Within PBE+D3(BJ), the (11-20) surface of CdZnS2 (R3m) (7.9 Å film) is found to have an ionisation energy of 6.04 eV.
A Zn dopant on an In site (Zn_In) in InAl3Ga2N6 (No. 8) (1 in 4) was studied in GGA-PBEsol, where its total magnetic moment per cell equals 0.947 μ_B and its maximum spin magnetic moment on a single atom equals 0.195 μ_B.
Within GGA-PBEsol, SnGeSi (No. 44) is found to have a ΔHf of 0.09 eV atom⁻¹.
Within PBE+D3(BJ), a neutral C vacancy (site 2 of 4) in SnSi3C4 (P3m1) (32-atom cell) (remark: doubtful: the moment doesn't fit the electron count, so bands are partly filled on this k-mesh) is found to have a calculated max. energy gap near EF of 0.448 eV and a calculated occupied-unoccupied gap of 0.000 eV.
ordered InP0.25As0.5Sb0.25 (No. 65) was studied in GGA-PBEsol, where its lattice parameter along the a axis equals 8.189 Å, its b equals 11.42 Å and its c-axis lattice parameter equals 3.969 Å.
In experiments on bulk CrTaO4 (alloy, P42/mnm), the band gap is 2.82 eV (UV-vis diffuse reflectance). Within GGA-PBE, the (110) facet of CrTaO4 (No. 109) (9.3 Å film) is found to have a calculated energy band gap of 1.06 eV.
As measured, AlN (F-43m) has a band gap of 5.4 eV (zincblende, 298 K). zinc-blende AlN was studied in WC, where its calculated energy band gap equals 3.21 eV.
The (11-20) facet of ordered Cd0.5Mg0.5S0.5Se0.5 (No. 156) (4.2 Å film) was studied in HSE06@PBE, where its calculated lowest direct bandgap equals 3.709 eV.